Computed values

| formula | symmetry | system | functional | remark | result | experimental value |
|---|---|---|---|---|---|---|
| YNiRh | No. 187 | - | DFT-PBEsol | without LO-TO splitting | top zone-centre optical mode 308 cm^-1 | - |
| MgAg2Al2 | C2/m | +1.2% biaxial strain in the (001) plane | DFT-r2SCAN | without LO-TO splitting | top zone-centre optical mode 326 cm^-1 | - |
| Ba2ScSbO6 | No. 225 | - | B3PW91 | - | calculated E_gap 5.48 eV | band gap = 4.2 eV (powder, diffuse reflectance) |
| Mg4Pt3AuSb4 | P-43m | - | DFT-r2SCAN | - | K0 96 GPa | - |
| BeH2 | No. 122 | - | DFT-PBEsol | - | cell volume per atom 7.6 A^3/atom | BeH2 (Ibam): volume = 8.09 Å³/atom (diffraction) |
| ZnSb2Se | No. 160 | - | rVV10 | - | Voigt–Reuss–Hill shear modulus 15.96 GPa; VRH Young's modulus 41.27 GPa; elastic stiffness c11 74.09 GPa; elastic stiffness c12 27.17 GPa; elastic stiffness c13 18.84 GPa; elastic stiffness c33 39.44 GPa | - |
| SO2 | No. 41 | - | SCAN | - | calculated E_gap 2.90 eV | - |
| BaCaCu | No. 129 | - | DFT-r2SCAN | - | ρ(300 K) 45.0 uOhm cm | - |
| CuScTe2 | No. 122 | - | DFT-PBEsol | - | K0 52 GPa | - |
| V2CrMo2 | No. 107 | - | DFT-HSE06 | - | calculated E_gap 0.00 eV | - |
| VAu5 | No. 38 | - | DFT-HSE06 | doubtful: this method may have relaxed the cell to another structure than the given one | DOS near EF (about ±0.4 eV) 0.287 states/eV per atom; spin polarisation in the vicinity of the Fermi level 7.94 % | - |
| TaNb4Mo | No. 65 | - | MACE-MPA-0 (machine-learned potential) | - | cell volume per atom 17.8 A^3/atom | - |
| TiIrZn2 | No. 216 | - | PET-MAD-S 1.6 (machine-learned potential) | - | frequency of the lowest Γ-point optical mode (negative values denote imaginary frequencies) 119.5 cm^-1 | - |
| Cd3Be3Se4Te2 | P3m1 | - | DFT-PBEsol | - | cell volume per atom 24.0 A^3/atom | - |
| Ti2Pt3 | C2/m | - | HSEsol | - | cell volume per atom 14.9 A^3/atom | - |
| Rb2PdSSe | No. 44 | - | DFT-r2SCAN | doubtful | directionally averaged hole effective mass (harmonic mean) 1.211 m₀ | - |
| Sr2P2O7 | C2/m | +2.25% shear strain between [001] and [010] | DFT-r2SCAN | - | ⟨dNN⟩ 1.699 Å; minimum distance from P to its nearest neighbors 1.517 Å; d_max from P to its first coordination shell 1.607 Å | - |
| CsRb2BiF6 | No. 146 | - | DFT-HSE06 | - | calculated E_gap 6.23 eV | - |
| LiZnAsO4 | I-4 | on the lattice of LiZnPO4 | DFT-HSE06 | - | calculated E_gap 5.33 eV | - |
| SrGa2O4 | No. 227 | with the lattice vectors of SrSc2O4 | DFT-r2SCAN | - | ⟨dNN⟩ 2.158 Å; average nearest-neighbor distance at the 6-coordinate Ga site 2.123 Å | - |
| Ta3Pd2 | No. 139 | -2% equibiaxial strain in (001) | DFT-PBEsol | - | DOS near EF (about ±0.2 eV) 0.659 states/eV per atom; mean in-plane stress σ∥ (positive = tensile) -5.726 GPa | - |
| IrZnGa | No. 189 | - | DFT (LDA) | doubtful: it includes the strain energy of another functional's geometry | E_f -0.28 eV/atom | - |
| ordered Sc0.5In0.5N | No. 10 | - | DFT-HSE06 | - | calculated E_gap 2.69 eV | - |
| ordered Hf0.25Zr0.25Ti0.5N | No. 139 | - | DFT-PBEsol | - | a 4.396 Å; lattice parameter c 8.764 Å; density 8.264 g/cc; ⟨dNN⟩ 2.185 Å | - |